DFT results

TM run on CoIr2Si6 in P-3m1 finished: electronic DOS in a window of about ±0.2 eV centered on the Fermi energy = 0.329 states/eV per atom
HSE06 hybrid DFT run on orthorhombic TaVO4 in F222 (remark: not the ground state) finished: maximum local spin moment = 1.624 Bohr magnetons
CAM-B3LYP+SOC run on TlTaF6 in R-3m finished: calculated band-gap energy = 9.2 eV
GGA-PBEsol run on Sc2TiNb3Mo3Ga3 in Cmm2 (remark: doubtful: it relaxed to a cell whose proportions differ from the given one's by over 8%) finished: bulk modulus B = 147 GPa
mBEEF run on CaZn2S2Te in P3m1 finished: E_form = -1.1 eV atom⁻¹
r²SCAN+rVV10 run on orthorhombic HfW3Se4Te4 in Pmm2 (remark: without LO-TO splitting) finished: highest-frequency Γ mode without LO–TO splitting = 263 1/cm
MACE-MPA-0+D3(BJ) (machine-learned potential) run on cubic GaTaO4 (gallium orthotantalate) in F-43m (remark: without LO-TO splitting) finished: highest-frequency Γ mode without LO–TO splitting = 950 1/cm
GW (G0W0 from PBE) run on rhombohedral RbIO3 (rubidium iodate) in R3m finished: calculated band-gap energy = 4.7 eV; vs experiment: optical gap = 4.0 eV (at an unstated temperature)
r2SCAN meta-GGA run on orthorhombic PbY in Cmcm finished: density ρ = 8.468 g/cm^3, avg. NN distance r_NN = 3.136 angstrom, unit cell dimension a = 4.491 angstrom, lattice parameter b = 11.68 angstrom, c = 4.430 angstrom, average nearest-neighbor distance at the 9-coordinate Pb site = 3.258 angstrom
r²SCAN+rVV10 run on trigonal Al2LaSi2 in P-3m1, +1% (0001) biaxial strain finished: electronic DOS in a window of about ±0.2 eV centered on the Fermi energy = 0.359 states/eV per atom, strain energy = 1.716 meV per atom, mean in-plane stress σ_∥ (positive = tensile) = 1.257 GPa
LAK run on CaZnSiTe4 in I-4 finished: average electron effective mass = 1.39 m0
GGA-PBEsol run on tetragonal Fr5HCl4 in I4/m finished: E_form = -1.6 eV atom⁻¹
SCAN+rVV10 run on monoclinic La4Se3SAt4 in Cm finished: V/N = 38 Å3/atom
PET-OMat-S (machine-learned potential) run on tetragonal SnSiS4 in I-4 finished: bulk modulus B = 16 GPa
PBEsol+DMFT run on trigonal Ta2TiCN2 in P3m1 finished: largest persistent d-electron local moment in the paramagnet = 0.183 Bohr magnetons, largest instantaneous d-shell magnetic moment = 1.432 Bohr magnetons, effective mass enhancement = 1.146
r2SCAN meta-GGA run on rhombohedral Al2CO (aluminium monoxycarbide) in R-3m (remark: without LO-TO splitting) finished: highest-frequency Γ mode without LO–TO splitting = 789 1/cm
PET-OMat-S (machine-learned potential) run on rhombohedral Ag2MgBa in R-3m finished: minimum optical phonon frequency ω_min at the Γ point (imaginary modes negative) = 61.40 1/cm
PET-MAD-S 1.6 (machine-learned potential) run on orthorhombic AuCs2As in Cmcm, -0.75% (001) biaxial strain finished: strain energy = 0.516 meV per atom, mean in-plane stress σ_∥ (positive = tensile) = -0.290 GPa
DFT-LDA run on trigonal Al3GaN3Sb in P3m1 finished: V/N = 14 Å3/atom
SevenNet-0 (machine-learned potential) run on trigonal AgAuF6 in P312 finished: E_form = -1.0 eV atom⁻¹
r2SCAN meta-GGA run on monoclinic Pb2GeSiO8 in C2/m finished: average nearest-neighbor distance at the 6-coordinate Pb site = 2.140 angstrom
GGA-PBEsol run on HgTe in P3221, +2% biaxial strain in the (11-20) plane, other dimensions held (remark: without LO-TO splitting) finished: highest-frequency Γ mode without LO–TO splitting = 164 1/cm; vs experiment: HgTe (zinc blende, F-43m): highest zone-centre phonon = 116 cm⁻¹ (film, 1.5 K, resonant Raman scattering)
r2SCAN meta-GGA run on Si5C2Ge3 in R3m finished: V/N = 17 Å3/atom
r2SCAN meta-GGA run on rhombohedral Al3GaN4 in R-3m, uniaxial [1-100] strain of +1.5% finished: V/N = 9 Å3/atom
PET-OMAD-S (machine-learned potential) run on monoclinic Sn3Ge3SiC in Pm finished: G_H = 15.34 GPa, E_Hill = 39.75 GPa, highest zone-center phonon frequency of the computed cell = 782.3 1/cm, isotropic Poisson ratio (VRH) = 0.295, isotropic aggregate V_P = 3.125 km s⁻¹, transverse acoustic velocity v_T in polycrystalline form = 1.684 km s⁻¹
QSGW run on rhombohedral AlGa2InO6 in R-3 finished: calculated direct gap E_g,dir = 6.182 eV
GGA-PBEsol run on MoPd3 in P63/mmc finished: V/N = 15 Å3/atom
SevenNet-l3i5 (machine-learned potential) run on monoclinic Na2S5 (disodium pentasulfide) in C2/m finished: E_form = -0.4 eV atom⁻¹; vs experiment: Na2S5 (Pnma): formation enthalpy = -410 kJ/mol (298.15 K)
BEEF-vdW run on tetragonal AlGa2PAs2 in I-4m2 finished: calculated direct gap E_g,dir = 1.059 eV
LAK run on monoclinic PbBa2SiSe6 in C2 finished: E_form = -1.1 eV atom⁻¹
PET-OMat-S (machine-learned potential) run on orthorhombic HfSr2Te4 in Pbam finished: V/N = 36 Å3/atom
WC run on cubic InVF3 in Pm-3m, -3% (111) biaxial strain finished: net magnetization = 0.0 μB per atom